DFT results

With HSE06+D3, we obtain for krypton [Fm3̄m, no. 225] a crystal density of 2.489 g/cm³, an average nearest-neighbor distance of 4.292 Å, a unit-cell edge length a of 6.070 Å and a mean bond length between the Kr site and its 12 nearest neighbours of 4.292 Å. Measurements on it find a = 5.81 Å (fcc, below -157.39 C). Measurements on Kr (solid, Fm-3m) find a density of 3.09 g/cm³ (solid, cryogenic). With GGA-PBEsol, we obtain for 21H-silicon carbide ((0001) in-plane biaxial strain of -2%) a volume per atom of 10.0 Å3/atom. In the lab, unstrained SiC (24-layer polytype, R3m) shows a volume of 10.37 Å³/atom (diffraction). With HSE, we obtain for Cd5 O1 Te4 [I4̄m2, no. 119] a theoretical smallest direct gap of 1.234 eV. With SCAN, we obtain for RaIrPtSe6 [P312] an electronic DOS in a window of about ±0.2 eV centered on the Fermi energy of 0.764 states/eV per atom. With r2SCAN+D3(BJ), we obtain for C6H16O14 [P-1] (at 2 GPa) an average electron effective mass of 0.67 m_e. Calculations on Al8 As3 P5 [Pm, no. 6] with GGA-PBEsol yield a m_h* (harmonic average over directions) of 0.313 m_e, a total energy minus that of the Amm2 configuration in which 38% of pairs are unlike of -0.373 meV/atom, a G_Hill of 43.37 GPa, a Hill Young's modulus E_H of 110.4 GPa and a Poisson's ratio (Voigt–Reuss–Hill average) of 0.273. With vdW-DF3-opt1, we obtain for Cu2 Na1 Se4 V1 [P4̄2m, no. 111] (remark: doubtful: it includes the strain energy of another functional's geometry) a ΔE_f of -0.55 eV per atom. Calculations on SnTeS4 [P-1] (-1% biaxial strain in the (100) plane) with r2SCAN+D3(BJ) yield an average electron effective mass of 0.63 m_e. With HSE06+D3(BJ), we obtain for C₁₆H₁₂N₂O₈PtS₄ [P1̄, no. 2] (at a pressure of 2 GPa) (remark: doubtful: the cell isn't fully relaxed) a theoretical bandgap of 1.93 eV. With HSE, we obtain for Cd1 Mg1 S1 Se1 [R3m, no. 160] (+1.5% [0001] uniaxial strain) a volume per atom of 26.0 Å3/atom. Calculations on vanadium aluminum carbide [R3̄m, no. 166] with HSE (remark: doubtful: it includes the strain energy of another functional's geometry) yield a ΔE_f of -0.54 eV per atom. Experimentally, V2AlC (P63/mmc) has a formation enthalpy of -188 kJ/mol (give or take 0.037, at 298 K, from a reaction's equilibrium temperature). Calculations on Rh2NiCuAl4 [Amm2] (on the lattice of Co2NiCuAl4) with GGA-PBEsol yield an electronic DOS in a window of about ±0.2 eV centered on the Fermi energy of 0.359 states/eV per atom, a G_Hill of 101.3 GPa, a Hill Young's modulus E_H of 268.7 GPa, a Poisson's ratio (Voigt–Reuss–Hill average) of 0.326, a longitudinal acoustic velocity (polycrystalline average) of 7.141 km s⁻¹ and a transverse acoustic velocity v_T in polycrystalline form of 3.629 km s⁻¹. Calculations on β-copper gallium oxide with CAM-B3LYP yield a strong-absorption edge at α = 10 × 10⁴ cm⁻¹ of 4.588 eV, a reflectance R at λ = 589 nm of 9.692 %, an index of refraction n for 589 nm light of 1.904, a k (589 nm) of 0.000, an index of refraction n for 193 nm light of 2.051 and a k (193 nm) of 0.473. With GGA-PBEsol, we obtain for Hf4ScGaN2 [P-6m2] a volume per atom of 16.1 Å3/atom. With LDA, we obtain for Cu1 Ni1 P1 Te2 [Cmc2₁, no. 36] (lattice parameters set to PtCuPTe₂ values) an electronic DOS in a window of about ±0.2 eV centered on the Fermi energy of 0.517 states/eV per atom. With PBEsol+DMFT, we obtain for Mn1 Pt2 Sc1 [P4/mmm, no. 123] (-3.6% equibiaxial strain in (001), other strain components zero) a maximum dynamically screened moment of a d shell in the paramagnetic state of 3.476 μB and a largest instantaneous d-shell magnetic moment of 3.637 μB. With OFR2, we obtain for Co2 Fe1 Ni2 Pt1 [Amm2, no. 38] (ordered Amm2 structure with 50% unlike-atom pairs) an electronic DOS in a window of about ±0.4 eV centered on the Fermi energy of 0.943 states/eV per atom, a spin polarization P close to the Fermi level of -58.74 % and a maximum spin magnetic moment on a single atom of 2.886 μB. With HSE, we obtain for In1 Y2 Zn1 [Fm3̄m, no. 225] an electronic DOS in a window of about ±0.2 eV centered on the Fermi energy of 0.514 states/eV per atom and an average v_F of 4.638 10⁵ m/s. With GGA-PBEsol, we obtain for Al1 B3 Sb4 [Amm2, no. 38] a G_Hill of 52.64 GPa, a Hill Young's modulus E_H of 130.3 GPa, a Poisson's ratio (Voigt–Reuss–Hill average) of 0.238, an empirical Vickers hardness estimate of 7.949 GPa, a longitudinal acoustic velocity (polycrystalline average) of 5.286 km s⁻¹ and a transverse acoustic velocity v_T in polycrystalline form of 3.100 km s⁻¹. With OFR2, we obtain for bromine [Cmce, no. 64] a theoretical bandgap of 1.25 eV. With r²SCAN, we obtain for Na1 Pd1 Sb1 [P6₃/mmc, no. 194] a ΔE_f of -0.44 eV per atom. Calculations on Rb2InBiBr6 [Fm-3m] with GGA-PBEsol (remark: doubtful: the gap is so narrow that the bands may be inverted) yield an average electron effective mass of 0.06 m_e. Calculations on O6 Sr2 Ti1 Zr1 [Fm3̄m, no. 225] with GGA-PBEsol yield a ΔE_f of -3.29 eV per atom. With GW (G0W0@r2SCAN), we obtain for B-Ta2O5 [C2/c] (+1% biaxial strain in the (001) plane) a theoretical smallest direct gap of 4.805 eV. In the lab, unstrained Ta2O5 (Amm2) shows a band gap of 4.0 eV (powder, diffuse reflectance). Calculations on Cr3 Hf2 N6 Nb1 [P3m1, no. 156] with PET-OMat-S (machine-learned potential) yield a G_Hill of 117.6 GPa, a Hill Young's modulus E_H of 297.5 GPa, a c11 of 383.0 GPa, a c12 of 126.7 GPa, a c13 of 149.0 GPa and a c33 of 290.1 GPa. Calculations on C₆H₄F₄Br₂Bi₂ [P1̄, no. 2] with HSE06+D3 yield a theoretical bandgap of 1.39 eV. With r2SCAN+SOC, we obtain for Na1 Pb2 Rb1 Sb2 [P3m1, no. 156] (remark: doubtful: the gap is so narrow that the bands may be crossed or inverted) a theoretical smallest direct gap of 0.194 eV. With HSE, we obtain for FrK2NbO4 [I-42m] (+3% shear strain between [110] and [001]) a theoretical bandgap of 5.07 eV. With r²SCAN, we obtain for O10 P2 Ta1 V1 [P4mm, no. 99] (at a pressure of 6 GPa) a median photon energy hν for optical transitions of 6.654 eV. Calculations on Hf2 V1 [C2/m, no. 12] with r²SCAN yield a volume per atom of 19.3 Å3/atom. With MACE-MPA-0 (machine-learned potential), we obtain for Ti3MoN4 [R-3m] (+1% biaxial strain in the (0001) plane) an elastic strain energy of 2.043 meV/atom and an average in-plane stress (tensile positive) of 3.338 GPa. With r2SCAN+rVV10, we obtain for S3 Si2 [P3̄1m, no. 162] an electronic DOS in a window of about ±0.2 eV centered on the Fermi energy of 0.325 states/eV per atom.